crystal, space group, system, method, remark, volume [Å³/atom], lab value
NiAs-type NiS, -, -, RPBE, -, 14, volume 13.60 Å³/atom (diffraction)
monoclinic Sn2Ge2SSeTe2, Pm, 2:2 superlattice, r2SCAN+rVV10, -, 27, -
chalcopyrite ZnSnAs2, -, -, PET-MAD-S 1.6 (machine-learned potential), -, 25, volume 25.04 Å³/atom (diffraction)
Ti2Sn, P63/mmc, -, MACE-MPA-0 (machine-learned potential), -, 18, volume 17.81 Å³/atom (diffraction)
monoclinic LaYH2O4, Pm, 1:1 superlattice, r²SCAN, -, 12, -
tetragonal Cd2TeSe, P4/mmm, 1:1 superlattice, PBE, -, 26, -
tetragonal SrCaH4, P4/mmm, 1:1 superlattice, PBEsol, -, 14, -
trigonal NbMoCSi, P3m1, -, PET-OMat-S (machine-learned potential), -, 13, -
WReSe4, P-6m2, -, PBE+D3(BJ), -, 19, -
SiGeC6, P-4m2, 1 + 1 superlattice, GFN1-xTB (tight binding), -, 8, -
trigonal BaSrMn2O6, P-3m1, 2:2 superlattice, PBE, not the ground state, 14, -
orthorhombic WMo2, Fmmm, -, PBEsol, -, 15, -
LaPd2Sb2, P4/nmm, -, PBE, -, 23, -
KLaHf2O6, Pmm2, -, optB88-vdW, -, 14, -
orthorhombic Ga4PAs2Sb, Amm2, -, r²SCAN, -, 24, -
tetragonal HfVO4, P-421m, 2:2 superlattice, PET-OMat-S (machine-learned potential), -, 11, -
CuPt-ordered Ga2PAs, -, -, PET-OMat-S (machine-learned potential), -, 22, -
tetragonal InLiO, P4/mmm, -, PBE, -, 14, -
trigonal GeNbCSn, P3m1, -, PBEsol, -, 18, -
ZrSnSe2S2, Cm, 1 + 1 superlattice, PBE+D3(BJ), -, 24, -
hexagonal HfWN2, P-6m2, -, PBEsol, -, 11, -
IrPt, P-3m1, 4 + 4 superlattice, PBE, -, 15, -
monoclinic PdPtSi2, P21/m, 3:3 superlattice, PET-MAD-S 1.6 (machine-learned potential), -, 15, -
trigonal GaAlAs2, P3m1, -, PET-OMat-S (machine-learned potential), -, 24, -
rhombohedral BaSrHfZrO6, R-3m, 2:2 superlattice, PBEsol, -, 14, -
tetragonal CsNaS, P4/nmm, -, PBE, -, 31, volume 30.43 Å³/atom (diffraction)
LaScLu2O6, P3m1, 2 + 2 superlattice, MACE-MPA-0 (machine-learned potential), -, 13, -
tetragonal Zn4TeSeS2, P-4m2, 2:2 superlattice, PET-OMAD-S+D3(BJ) (machine-learned potential), -, 21, -
orthorhombic CsKNa2Au4, Pmmm, 1:1 superlattice, MACE-MPA-0 (machine-learned potential), -, 29, -
orthorhombic Fe2CoNiB4, Pmc21, 2:2 superlattice, PET-OMat-S (machine-learned potential), -, 8, -
cubic Ta3Sn, Pm-3n, -, PET-OMAD-S (machine-learned potential), -, 18, volume 18.36 Å³/atom (diffraction)
CsSnCl2Br, P4/mmm, -, r²SCAN, -, 36, -